DFT results

According to PBEsol, Ni₅Co₆ (C2/m, monoclinic) has a volume of 10.4 Å^3/atom.

Experiment gives TiCo2Sn (Fm-3m) a volume of 14.02 Å³/atom (diffraction). According to PBEsol, Heusler TiCo₂Sn has a volume of 13.5 Å^3/atom.

Measurements on Mo (Im-3m) find a volume of 15.58 Å³/atom (diffraction). According to PET-MAD-S 1.6 (machine-learned potential), A15 Mo has a volume of 15.8 Å^3/atom.

According to PBEsol, LuNiAl₂ (Cmcm, orthorhombic) has a volume of 16.5 Å^3/atom.

At the SevenNet-l3i5 (machine-learned potential) level, Ag₄Au₄Sn (Imm2, orthorhombic) shows a volume of 18.7 Å^3/atom.

As measured, PtSe2 (P-3m1) has a volume of 20.18 Å³/atom (diffraction). At the SCAN+rVV10 level, 1T-PtSe₂ (P3̄m1, trigonal) shows a volume of 21.4 Å^3/atom.

According to PET-OMat-S (machine-learned potential), Zr2IrP (P21/m) has a volume of 18.2 Å^3/atom.

According to r2SCAN, CaZn₃In₄N₄ (I4mm, tetragonal) has a volume of 16.6 Å^3/atom.

According to rVV10, Ni2Nb4S8TeSe3 (P1) has a volume of 20.8 Å^3/atom.

According to PBEsol, SrYSb (I4/mmm, tetragonal) has a volume of 32.0 Å^3/atom.

At the r2SCAN level, ordered CdS₀.₆Te₀.₄ (Imm2, orthorhombic) shows a volume of 29.0 Å^3/atom.

According to PBEsol, TbIrSi₃ (I4mm, tetragonal) has a volume of 16.8 Å^3/atom.

According to LAK, Heusler Co₂FeSi has a volume of 11.4 Å^3/atom.

At the EAM (force field) level, Fe₂Co₂Ni₅Au₃ (Cm, monoclinic) shows a volume of 12.6 Å^3/atom.

At the PBEsol level, Zn₃Se₂Te (F222, orthorhombic) shows a volume of 24.2 Å^3/atom.

At the EAM (force field) level, TaFePt₂ (I4/mmm, tetragonal) shows a volume of 14.5 Å^3/atom.

According to PBEsol, CsHgBrI₂ (P2₁/m, monoclinic) has a volume of 44.5 Å^3/atom.

At the PBEsol level, CrRu₃ (P6̄m2, hexagonal) shows a volume of 12.9 Å^3/atom.

According to PBEsol, ordered Mo₀.₅W₀.₅O₃ (P1, triclinic) has a volume of 13.9 Å^3/atom.

At the HSE06 level, MgZn₂S₂Se (Imm2, orthorhombic) shows a volume of 21.9 Å^3/atom.

At the PBEsol level, ZnVO3 (Pnma) shows a volume of 9.4 Å^3/atom.

According to MACE-MPA-0 (machine-learned potential), MoW5Fe2S8 (P1) has a volume of 16.7 Å^3/atom.

According to r2SCAN, ordered Pb₃SnTe₁.₅S₂.₅ (Cm, monoclinic) has a volume of 30.2 Å^3/atom.

At the PBEsol level, Co2NiAl4 (R3m) shows a volume of 12.6 Å^3/atom.

At the PBEsol level, Ag6Cu (Immm) shows a volume of 16.0 Å^3/atom.

At the SOGGA11 level, TiFeH (Pmma) shows a volume of 9.9 Å^3/atom.

According to r2SCAN, Cu₅NiSb₂ (I4/mmm, tetragonal) has a volume of 14.1 Å^3/atom.

At the PBEsol level, V₄AuCuC₂ (P6̄m2, hexagonal) shows a volume of 11.6 Å^3/atom.

At the PET-OMat-S (machine-learned potential) level, La₂Sc₃ (R3̄m, rhombohedral) shows a volume of 28.9 Å^3/atom.

At the r2SCAN level, RbLi₂AsCl₆ (R3̄, rhombohedral) shows a volume of 27.4 Å^3/atom.

According to PBEsol, Nb₈V₂Mo (C2/m, monoclinic) has a volume of 16.5 Å^3/atom.

At the PBEsol level, ordered AgAlTe₀.₅Se₁.₅ (Fmm2, orthorhombic) shows a volume of 25.4 Å^3/atom.